First-principles data

compound & symmetry & measured & method & result \\
\hline
perite (PbBiO2Cl) & - & a = 5.627, b = 12.425, c = 5.575 Å (diffraction, on the paper's own axes) & hybrid DFT (HSE06) & cell parameter a 5.647 Å; length of lattice vector b 12.587 Å; c lattice constant 5.583 Å \\
La3S4 & I-43d & a = 8.748 Å (Th3P4 type) & DFT (PBEsol) & cell parameter a 8.610 Å \\
copper aluminium ditelluride & I-42d & a = 5.96 Å (chalcopyrite, 300 K) & BLYP & cell parameter a 6.220 Å; c lattice constant 12.329 Å \\
3R-zirconium(II) chloride & R3m & a = 3.382, c = 19.378 Å (3-layer polytype, single crystal, single-crystal X-ray diffraction) & revPBE+D3 & cell parameter a 3.360 Å; c lattice constant 18.898 Å \\